First-principles data

Formula; Symmetry; Case; Theory; Result; experimental value
Hf7Te; Fm-3m; -; r2SCAN; incompressibility 111 GPa; -
BaTiSe3; P3m1; +4.5% shear strain between [0001] and [11-20]; MS2; calculated VBM–CBM gap 0.8 eV; unstrained BaTiSe3 (P31c): band gap = 0.2 eV (lowest absorption edge in polarised infrared transmission)
SrSb4; P21/c; -; r2SCAN; mean atomic volume 40 A^3/atom; -
Cs2SnCl2At2; I4/mmm; pressurized to 2 GPa; HSE06; mean atomic volume 40 A^3/atom; -
Hf3Ti2In3; Immm; -; r2SCAN; mean atomic volume 20 A^3/atom; -
HgCd2SSe2; Imm2; -; PBEsol; "polycrystalline shear modulus in the Voigt-Reuss-Hill approximation 15.35 GPa; Young's modulus (Voigt–Reuss–Hill average) 42.11 GPa; Hill-averaged Poisson ratio 0.371; longitudinal acoustic velocity (polycrystalline average) 3.460 km s⁻¹; S-wave velocity of the polycrystalline material 1.565 km s⁻¹; θD from the mean sound velocity 174.8 K"; -
YTeF; P63/mmc; -; r2SCANh; calculated VBM–CBM gap 1.3 eV; -
zincblende MnTe; -; biaxially strained by -0.75% in the (111) plane; PBEsol+DMFT; "maximum PM-phase persistent d-shell moment 4.237 μ_B; largest unscreened (instantaneous) d-shell local moment 4.296 μ_B"; -
CoV; Pm-3m; -; r2SCAN; net magnetic moment μ 1.0 Bohr magnetons per atom; -
In2Al4N3P3; Cm; -; MACE-MPA-0 (machine-learned potential); mean atomic volume 17 A^3/atom; -
Ca2MgCu4Ga3; P-4m2; -; PET-OMat-S (machine-learned potential); frequency of the lowest Γ-point optical mode (negative values denote imaginary frequencies) 39.20 cm⁻¹; -
LaAuGa; P63/mmc; -; SevenNet-l3i5 (machine-learned potential); ΔHf -0.8 eV/atom; -
4H-SnS2; P63mc; at 2 GPa; DD-RSH-CAM; "calculated direct gap Eg,dir 2.472 eV; median photon energy of the optical transitions 6.585 eV"; SnS2 (P-3m1) at ambient pressure: smallest direct gap = 2.88 eV (optical measurement)
Nb2Ni; P4/nmm; -; vdW-DF2; density of states within about 0.2 eV of the Fermi energy 0.993 states/eV per atom; -
Pt2CuAl; Pmmm; -; HSE06; frequency of the lowest Γ-point optical mode (negative values denote imaginary frequencies) 89.40 cm⁻¹; -
NbV3O10; P1; at 6 GPa; r2SCAN; calculated VBM–CBM gap 1.7 eV; -
CI4; Fdd2; -; r2SCAN+D3(BJ); "mass per unit volume 4.426 g cm⁻³; average distance from each atom to its closest neighbor 2.174 Å; cell parameter a 12.21 Å; lattice parameter b 20.95 Å; cell parameter along the c axis 6.098 Å; mean first-shell distance at the I site 2.175 Å"; CI4 (phase not stated): density = 4.34 g/cm³
Hf6CoGa2; P-62m; at 16 GPa; OFR2; mean atomic volume 17 A^3/atom; -
Co2PtSiGe; Amm2; at 2 GPa; v2-sregTM; net magnetic moment μ 0.0 Bohr magnetons per atom; -
GaBPAs; R3m; biaxially strained by +1.2% in the (0001) plane; PET-MAD-S 1.6 (machine-learned potential); mean atomic volume 17 A^3/atom; -
VRh2; I4/mmm; same cell size and shape as CrRh2; MACE-MPA-0 (machine-learned potential); "elastic constant C44 120.8 GPa; Hill-averaged Poisson ratio 0.313; longitudinal acoustic velocity (polycrystalline average) 6.096 km s⁻¹; S-wave velocity of the polycrystalline material 3.178 km s⁻¹; θD from the mean sound velocity 443.9 K"; -
MgSnCl6; P312; -; HSE06; calculated direct gap Eg,dir 3.163 eV; -
SiP2O6F2; P-3; biaxially strained by -1.5% in the (0001) plane; HSE06+D3; "calculated direct gap Eg,dir 8.812 eV; strain energy 2.526 meV/atom; average in-plane stress (tensile positive) -2.096 GPa"; -
Ti2Ni4CdGa; P4/mmm; -; PBEsol; incompressibility 165 GPa; -
TiC; P63/mmc; -; BLYP; "density of states within about 0.2 eV of the Fermi energy 0.268 states/eV per atom; average electron speed at the Fermi level 3.987 10⁵ m/s"; -
Mn2Rh3Ge; P-3m1; at 6 GPa; r2SCAN+SOC; calculated VBM–CBM gap 0.0 eV; -
La2FeCoO6; R-3; -; PBEsol+SOC; "maximum site-projected spin moment 3.557 μ_B; largest single-atom μ_orb (magnitude) 0.052 μ_B"; -
Ti3Mo4; I4/mmm; -; PET-MAD-S 1.6 (machine-learned potential); frequency of the lowest Γ-point optical mode (negative values denote imaginary frequencies) 68.16 cm⁻¹; -
ZnSe; I-43m; -; evGW0@r2SCAN; calculated VBM–CBM gap 3.2 eV; ZnSe (F-43m): band gap = 2.6 eV (300 K)
HgCoS2; R-3m; -; HSE06; "density of states within about 0.2 eV of the Fermi energy 0.451 states/eV per atom; average electron speed at the Fermi level 5.109 10⁵ m/s"; -
Co3NiIn12; Amm2; at 1.5 GPa; SG4; density of states within about 0.4 eV of the Fermi energy 0.448 states/eV per atom; -
La2Ir3CuAl4; P-4m2; -; PBEsol; incompressibility 127 GPa; -